Calculated properties

Nb2AsP [Cm], -0.8% uniaxial strain along [100]; GGA-PBE; average volume per atom 16.8 Å^3/atom
trigonal platinum disulfide [P$\bar{3}$m1], (0001) in-plane biaxial strain of -0.8%; PET-MAD-S 1.6+D3(BJ) (machine-learned potential) (remark: doubtful: it relaxed to a cell whose proportions differ from the given one's by over 8%); average volume per atom 18.4 Å^3/atom [lab value: unstrained PtS2 (P-3m1): volume = 18.26 Å³/atom (diffraction)]
Mo3ReS8 [Imm2], -2.4% uniaxial strain along [100]; PBE+D3(BJ); average volume per atom 16.9 Å^3/atom
Ga4SeS3 [P3m1], -0.8% biaxial strain in the (0001) plane; LDA; average volume per atom 21.3 Å^3/atom
trigonal SrGaGeH [P3m1]; PET-OMAD-S (machine-learned potential); average volume per atom 18.5 Å^3/atom
orthorhombic KYCu$_2$O$_4$ [Amm2]; LDA; average volume per atom 12.7 Å^3/atom
hcp iridium; CHGNet 0.3.0 (machine-learned potential); average volume per atom 14.6 Å^3/atom [lab value: Ir (Fm-3m): volume = 14.15 Å³/atom (diffraction)]
tetragonal Li$_2$TaPO$_6$ [P4/m], at 4 GPa; MACE-MPA-0+D3(BJ) (machine-learned potential); average volume per atom 9.4 Å^3/atom